| Compound | Symmetry | Case | Theory | Remark | Result | expt. |
|---|---|---|---|---|---|---|
| LuTaO4 | P2/c | - | hybrid DFT (HSE06) | - | lowest zone-centre optic mode frequency (negative when imaginary) 85.29 cm⁻¹ | - |
| trigonal LuIn$_{6}$GaN$_{8}$ | P3m1, No. 156 | - | PET-OMAD-S (machine-learned potential) | without LO-TO splitting | ω$_{max}$(Γ) 625 cm⁻¹ | - |
| Ge6Se2Te3S | C2 | - | SevenNet-l3i5 (machine-learned potential) | - | average volume per atom 26.3 Å³ per atom | - |
| alpha-cristobalite SiO$_{2}$ | - | +1% isotropic strain within the (100) plane | DFT-PBEsol | without LO-TO splitting | ω$_{max}$(Γ) 1193 cm⁻¹ | unstrained SiO2 (P41212): highest zone-centre phonon = 1196 cm⁻¹ (powder, infrared spectroscopy) |